{"compound": "tetragonal Ni₃CdAl₂", "space_group": "P4/mmm, No. 123", "method": "PBEsol", "volume [Å³/atom]": 13}
{"compound": "monoclinic Ta₂O₅", "space_group": "C2/m, No. 12", "method": "HSE06", "volume [Å³/atom]": 18, "experiment": "Ta2O5 (Pmmm): volume = 12.73 Å³/atom (diffraction)"}
{"compound": "Si2GeSn", "space_group": "Pmm2", "system": "+4.5% biaxial strain in the (001) plane", "method": "PBEsol", "volume [Å³/atom]": 25}
{"compound": "monoclinic AgAlSiTe₂Se₂", "space_group": "C2, No. 5", "system": "C2-type order, 33% pairs of dissimilar atoms", "method": "HSE06", "volume [Å³/atom]": 29}
{"compound": "Ca2RuPdZn", "space_group": "Imm2", "method": "PBEsol", "volume [Å³/atom]": 20}
{"compound": "Ni2AuIn4", "space_group": "R-3m", "method": "vdW-DF3-opt2", "volume [Å³/atom]": 20}
{"compound": "SiTe2", "space_group": "I4/mcm", "system": "at 1.5 GPa", "method": "BEEF-vdW", "volume [Å³/atom]": 26}
{"compound": "cubic Sc₂Ge₂O₇", "space_group": "Fd-3m, No. 227", "method": "PBEsol", "volume [Å³/atom]": 10}
{"compound": "cubic ZrPdAuPb", "space_group": "F-43m, No. 216", "method": "HSE06", "volume [Å³/atom]": 20}
{"compound": "orthorhombic BaFePtP₂", "space_group": "F222, No. 22", "system": "-4.5% [110] uniaxial strain", "method": "CHGNet 0.3.0 (machine-learned potential)", "volume [Å³/atom]": 20}
{"compound": "orthorhombic TiC", "space_group": "Cmmm, No. 65", "method": "r2SCAN", "volume [Å³/atom]": 11, "experiment": "TiC (Fm-3m): volume = 10.13 Å³/atom (diffraction)"}
{"compound": "trigonal GaAlNSb", "space_group": "P3m1, No. 156", "method": "r2SCAN", "volume [Å³/atom]": 19}
{"compound": "tetragonal LiPt₄PdSb", "space_group": "P4/mmm, No. 123", "method": "optB86b-vdW", "volume [Å³/atom]": 17}
{"compound": "rhombohedral C₃H₁₂AlN", "space_group": "R3m, No. 160", "method": "PET-OMat-S+D3(BJ) (machine-learned potential)", "volume [Å³/atom]": 9}
{"compound": "tetragonal VCoGe₂", "space_group": "P4/nmm, No. 129", "system": "(001) biaxial strain, ε = +1%", "method": "r2SCAN", "volume [Å³/atom]": 14}
{"compound": "monoclinic Ti₄N₃SO", "space_group": "Cm, No. 8", "system": "(001) biaxial strain, ε = +0.8%", "method": "r2SCAN", "volume [Å³/atom]": 12}
{"compound": "monoclinic Rb₂K₂AuBr₂Cl", "space_group": "P2/m, No. 10", "method": "vdW-DF3-opt2", "volume [Å³/atom]": 37}
{"compound": "In6TeSe2S3", "space_group": "P3m1", "system": "-3% uniaxial strain along [11-20]", "method": "r2SCAN+D3(BJ)", "volume [Å³/atom]": 29}
{"compound": "CaAlCl5", "space_group": "C2/c", "method": "r2SCAN", "volume [Å³/atom]": 25}
{"compound": "tetragonal La₂AsN", "space_group": "P4/mmm, No. 123", "system": "-1.2% [110] uniaxial strain", "method": "SevenNet-0 (machine-learned potential)", "volume [Å³/atom]": 24}
{"compound": "monoclinic Sr₂CdGeN", "space_group": "P2₁/m, No. 11", "method": "r2SCAN", "volume [Å³/atom]": 25}
{"compound": "triclinic Pt₇Ni₄", "space_group": "P-1, No. 2", "method": "r2SCAN", "volume [Å³/atom]": 14}
{"compound": "hexagonal ZrNi₂Sb", "space_group": "P6₃/mmc, No. 194", "method": "AM05", "volume [Å³/atom]": 15}
{"compound": "Y6As2SbBi3", "space_group": "C2/m", "system": "-3% uniaxial strain along [100]", "method": "PBEsol", "volume [Å³/atom]": 27}
{"compound": "SiGe3", "space_group": "P3m1", "system": "+3% biaxial strain in the (0001) plane", "method": "r2SCAN", "volume [Å³/atom]": 23}
{"compound": "Sc2Sb2Se3Te3", "space_group": "Imm2", "method": "r2SCAN", "volume [Å³/atom]": 28}
{"compound": "Ti2Co6B", "space_group": "Fm-3m", "method": "TM", "volume [Å³/atom]": 11}
{"compound": "trigonal BaSrS₂O₈", "space_group": "P-3m1, No. 164", "method": "LDA", "volume [Å³/atom]": 16}
{"compound": "monoclinic Y₂NiIn", "space_group": "P2₁/m, No. 11", "method": "PBEsol", "volume [Å³/atom]": 22}
{"compound": "rhombohedral Ti₄VC₂N₃", "space_group": "R3m, No. 160", "method": "PBEsol", "volume [Å³/atom]": 9}
{"compound": "triclinic AlGaP₂Te₄Se₄", "space_group": "P1, No. 1", "system": "-0.5% [100] uniaxial strain", "method": "MACE-MPA-0 (machine-learned potential)", "volume [Å³/atom]": 31}
{"compound": "trigonal InGa₃As₃Sb", "space_group": "P3m1, No. 156", "method": "PET-MAD-S 1.6 (machine-learned potential)", "volume [Å³/atom]": 26}